{"formula": "CaGeO3 wollastonite", "sg": "P-1", "xc": "r2SCANh", "mean atomic volume [A^3/atom]": 14.4, "measured": "volume = 14.31 Å³/atom (diffraction)"}
{"formula": "SiB2S3", "sg": "Im-3, cubic", "xc": "DFT-HSE06", "mean atomic volume [A^3/atom]": 21.5}
{"formula": "LiPd2Ga", "sg": "P63/mmc", "xc": "DFT-r2SCAN", "mean atomic volume [A^3/atom]": 15.8}
{"formula": "WMoGe2As2", "sg": "Cm, monoclinic", "xc": "DFT-HSE06", "mean atomic volume [A^3/atom]": 16.6}
{"formula": "Hf3Ni3Sb4", "sg": "I-43d", "xc": "DFT-r2SCAN", "mean atomic volume [A^3/atom]": 18.4}
{"formula": "brenkite (Ca2(CO3)F2)", "xc": "DFT-r2SCAN", "mean atomic volume [A^3/atom]": 11.7, "measured": "volume = 11.82 Å³/atom (diffraction)"}
{"formula": "manganese antimonide (Mn3Sb)", "sg": "P6_3/mmc, hexagonal", "xc": "DFT-r2SCAN", "mean atomic volume [A^3/atom]": 16.5}
{"formula": "Si2Se3", "sg": "C2, monoclinic", "xc": "DFT-r2SCAN", "mean atomic volume [A^3/atom]": 27.8}
{"formula": "PtGeTe", "sg": "P2_13, cubic", "xc": "r2SCAN+rVV10", "mean atomic volume [A^3/atom]": 20.6}
{"formula": "Si3(BO3)4", "sg": "I-43d", "xc": "DFT-HSE06", "mean atomic volume [A^3/atom]": 14.2}
{"formula": "Pa2Te", "sg": "P4/nmm", "xc": "r2SCAN+D4", "mean atomic volume [A^3/atom]": 25.9}
{"formula": "cadmium hafnium niobium oxide (Cd2HfNbO6)", "sg": "R-3, rhombohedral", "xc": "DFT-r2SCAN", "mean atomic volume [A^3/atom]": 15.6}
{"formula": "InGa2Ta3N8", "sg": "R-3m", "xc": "r2SCANh", "mean atomic volume [A^3/atom]": 11.9}
{"formula": "Ba3Rh3Al2", "sg": "P-62m", "xc": "vdW-DF3-opt2", "mean atomic volume [A^3/atom]": 27.2}
{"formula": "GeRe2O6", "sg": "P-31m, trigonal", "xc": "r2SCANh", "mean atomic volume [A^3/atom]": 9.7}
{"formula": "yttrium zirconium boride (YZr2B6)", "sg": "P6/mmm, hexagonal", "xc": "DFT-r2SCAN", "mean atomic volume [A^3/atom]": 10.8}
{"formula": "Ga4SbAs3", "sg": "P-43m, cubic", "xc": "r2SCAN+rVV10", "mean atomic volume [A^3/atom]": 23.9}
{"formula": "AuInS2", "sg": "I-42d", "xc": "r2SCAN+rVV10", "mean atomic volume [A^3/atom]": 23.8}
{"formula": "tungsten manganese phosphide (WMn2P12)", "sg": "C2/c, monoclinic", "xc": "DFT-r2SCAN", "mean atomic volume [A^3/atom]": 14.4}
{"formula": "magnesium zinc antimonide (Mg5ZnSb4)", "sg": "P3m1, trigonal", "xc": "DFT-r2SCAN", "mean atomic volume [A^3/atom]": 25.4}
{"formula": "WSi2N4", "sg": "P6_3/mmc, hexagonal", "xc": "DFT-r2SCAN", "mean atomic volume [A^3/atom]": 10.5}
{"formula": "intermetallic MgIr8Al7", "sg": "Pm-3m, cubic", "xc": "DFT-r2SCAN", "mean atomic volume [A^3/atom]": 13.5}
{"formula": "LiGe", "sg": "Cmcm", "xc": "rev-vdW-DF2", "mean atomic volume [A^3/atom]": 17.1, "measured": "LiGe (I41/a): volume = 17.23 Å³/atom (293 K, diffraction)"}
{"formula": "HgZn2AsI3", "sg": "Pmm2, orthorhombic", "xc": "r2SCAN+rVV10", "mean atomic volume [A^3/atom]": 33.0}